DFT results

LuFe3CoAs12 [R-3, no. 148] | r2SCAN | calculated band-gap energy: 0.09 eV
CsBiSc2O6 [R-3] | r2SCAN | bulk modulus B0: 49 GPa
Al2Si2O7 [C2/c, no. 15] | r2SCAN | shear modulus of elasticity: 88 GPa | E-modulus: 220 GPa
CuGaF4 [P2_1/c, no. 14] | HSE06 | calculated band-gap energy: 2.84 eV
Ca2YC6 [I4/mmm] | r2SCAN | ΔHf: -0.20 eV per atom
LiMgAlF6 [P321, no. 150] | r2SCAN | crystal density: 3.19 g cm⁻³ | decomposition energy (negative if stable): -12 meV/atom | cohesion energy: 5.08 eV per atom
Nb5Te4 [I4/m, no. 87] | r2SCAN | shear modulus of elasticity: 42 GPa | E-modulus: 107 GPa
magnesium dimolybdate [C2/c, no. 15] | r2SCAN+U | volume per atom: 20.7 Å³/atom; vs measured: MgMo2O7 (P21/c): volume = 15.68 Å³/atom (diffraction)
PbAs2Po4 [C2/m, no. 12] | r2SCAN+rVV10 | volume per atom: 33.1 Å³/atom
MgZn2As2 [P4_2/nmc, no. 137] | r2SCAN | shear modulus of elasticity: 30 GPa | E-modulus: 78 GPa
Mg3As2I12 [P622], (0001) surface | r2SCAN | surface energy γ: 0.01 J m-2
AgSi2As3 [Cmc2_1, no. 36] | HSE06+D3 | electronic contribution to the dielectric constant: 12.20 | lowest zone-center optical phonon frequency: 34 cm-1 | highest optical phonon frequency for q → 0 including the nonanalytic term: 448 cm-1
Ca2Mg(CO3)3 [P31c], (10-10) surface | r2SCAN | surface energy γ: 0.74 J m-2
Y2Si3O3N4 [P-42_1m, no. 113], temperature: 300 | Boltzmann equation in PET-MAD, on a structure that the potential relaxed and DFT didn't | κC/(κP + κC) at 300 K (phonon BTE, ML potential): 18.49 % | proportion of heat-carrying phonon scattering due to 4-phonon interactions at 300 K (Peierls-Boltzmann equation, machine-learning force field): 7.5 % | cutoff MFP giving half of the total lattice thermal conductivity at 300 K by the BTE with a machine-learned force field: 35.2 nm | lattice thermal conductivity along the a axis at 300 K from the Boltzmann transport equation with a machine learning interatomic potential: 4.15 W/m·K | MLIP-based phonon thermal conductivity in the b direction at 300 K from Boltzmann transport theory: 4.15 W/m·K | lattice thermal conductivity κL in the c direction at 300 K from the phonon BTE with a machine learning interatomic potential: 3.06 W/m·K
Sm2Hg2W3O12(SO4) [P1, no. 1] | the Bethe-Salpeter equation (on r2SCAN's bands) | lowest singlet exciton binding energy from the Bethe–Salpeter equation: 0.787 eV | energy of the first bright exciton relative to the lowest singlet exciton: 0.000 meV | splitting between the lowest singlet and the first non-dark singlet: 0.000 meV | total oscillator strength f_tot of the first bright exciton: 1.25 per nm³ | lowest bright exciton oscillator strength for optimally polarised light: 3.7 per nm³ | ΔEST: 637.4 meV
Cs3Ge [P1, no. 1] | r2SCAN | bulk modulus B0: 3 GPa
InGaN2 [Pna2_1, no. 33] | r2SCAN | crystal density: 6.63 g cm⁻³ | decomposition energy (negative if stable): 16 meV/atom | cohesion energy: 4.06 eV per atom
Ba3HfTi2O9 [P-3m1, no. 164] | r2SCAN | electronic contribution to the dielectric constant: 5.35 | lowest zone-center optical phonon frequency: -111 cm-1 | highest optical phonon frequency for q → 0 including the nonanalytic term: 778 cm-1
Rb2BrCl5(110) surface [Pmn2_1, no. 31] | r2SCAN+rVV10 | surface energy γ: 0.23 J m-2
AlGe2P [Pmm2, no. 25], temperature: 300 | Boltzmann equation in PET-MAD, on a structure that the potential relaxed and DFT didn't | average κL at 300 K (MLIP, BTE): 22.69 W/m·K | κph at 300 K along the most thermally conductive direction, from the BTE using a machine learning potential (MLP): 30.56 W/m·K | MLIP-BTE phonon thermal conductivity at 300 K, minimised over all directions: 15.73 W/m·K | highest-to-lowest directional ratio of lattice thermal conductivity κl at 300 K obtained by solving the BTE with a machine learning potential (MLP): 1.94 | mean phonon thermal conductivity κph at 300 K for isotopically pure material (Boltzmann transport, machine-learned force field): 24.37 W/m·K | average phonon broadening relative to mode frequency at 300 K from the BTE with a machine-learning force field: 0.40 %
LiGaSb4 [F222, no. 22] | r2SCAN+rVV10 | crystal density: 5.45 g cm⁻³ | cohesion energy: 2.80 eV per atom
Ca6N3IBr2 [P-3m1, no. 164] | r2SCAN | total magnetic moment per atom: 0.00 Bohr magnetons per atom
Al2CS [I-42d, no. 122], temperature: 300 | HSE06 | HSE06 lattice thermal conductivity κ_lat in the c direction at 300 K from the phonon Boltzmann equation: 67.26 W/m·K
Na4Eu(CN2)3 [Im-3m, no. 229] | r2SCAN (remark: the magnetic order is undecided) | total magnetic moment per atom: 0.50 Bohr magnetons per atom